corundum-type Mg₄Nb₂O₉ by HSE => mean atomic volume 10.7 Å³ per atom [observed: volume = 10.79 Å³/atom (diffraction)]